| formula | space group | theory | remark | volume [Å³/atom] | lab value |
|---|---|---|---|---|---|
| Na₂Ba₂UO₂S₄ | P-1, triclinic | DFT-PBEsol | - | 22.7 | volume 22.92 Å³/atom (100 K, diffraction) |
| Ni₄Ru₃Al | Pmmm, orthorhombic | DFT (r2SCAN) | - | 12.0 | - |
| Mg₂ZrCu | I4/mmm, tetragonal | DFT (r2SCAN) | - | 19.1 | - |
| BaYFe₂O₅ | P4/mmm, tetragonal | hybrid DFT (HSE06) | not the ground state | 12.8 | volume 12.94 Å³/atom (diffraction) |